RuNiAl2 in P4/mmm, (110) surface, 4.2 Å slab by SevenNet-0 (machine-learned potential) -> specific surface energy 1.73 J m-2
Pb2SnS3 in P2_1/m, Al-for-Pb substitution (site 2 of 2), 1/8 substitution by DFT (PBE) -> cell parameter a 7.225 Å, cell length b 4.254 Å, cell length c 10.10 Å, ⟨d_NN⟩ (dopant site, 6-fold coordination) 2.509 Å, relative change in volume per atom -2.215 %
hcp lanthanum by r2SCAN+D3(BJ) -> near-Fermi-level density of states (DOS, window half-width ≈ 0.2 eV) 1.904 states/eV per atom, avg. Fermi velocity v_F 3.525 10⁵ m/s
GaBAs2 in R3m by PET-OMat-S (machine-learned potential) -> E_form 0.05 eV/atom
YSc4N5 in C2/m, neutral N vacancy (next to 4 Sc and 2 Y), 30-atom cell, from the pure elements by DFT-LDA (remark: doubtful: it includes the strain energy of another functional's geometry) -> E_form 3.85 eV
Co2FeSi in Fm-3m, (110) surface, 4.0 Å slab by DFT (PBE) -> spin polarization near E_F -34.67 %, maximum local spin moment 2.921 Bohr magnetons
TaW3C4 in Pmm2, Se-for-C substitution (next to 2 Ta and 4 W), 1/16 substitution by DFT (PBEsol) -> energy of substitution 2.01 eV
WMoSe4 in Pmmn, sheet, 2 layers by DFT (PBE) -> calculated minimum direct band gap 1.313 eV [observed: bulk WMoSe4 (alloy, P63/mmc): smallest direct gap 1.56 eV (optical absorption at room temperature)]